Crystal, Symmetry, Case, Method, Theoretical band gap [eV], observed
Pd2RhV2(001), "I4/mmm, #139", 9.4 Å thick, DFT-HSE06, 0.00, -
CoTeBr, Pmmn, "sheet, 1 layer", rVV10, 0.00, -
Ni6In2SnSb, P-6m2, "(11-20) surface, 8.3 Å film", DFT-PBEsol, 0.00, -
Mg3CdB8, P6/mmm, -, DFT-HSE06, 0.00, -
HgCdS2(110), "I-42d, #122", 6.2 Å thick, HISS, 2.59, -
CaLiNaBr4, "Cm, #8", -, DFT-HSE06, 5.73, -
AlPtCa, "P4/nmm, #129", -, DFT-PBEsol, 0.00, -
TlLi2AsSe4, "I-42m, #121", -, SCAN0, 2.68, -
TiZrSi4(110), "Pmma, #51", 7.6 Å thick, DFT-r2SCAN, 0.00, -
Pd4SrSi2(001), "P42/mnm, #136", 9.4 Å thick, HSE12s, 0.00, -
ZnPS3, "P-1, #2", "2D form, 1-layer-thick film", HSE06+D3, 4.32, bulk ZnPS3 (C2/m): band gap 3.3 eV (optical absorption)
Co4Pt5Zn, P4/mmm, "(110) surface, 3.8 Å film", PBEsol+DMFT, 0.00, -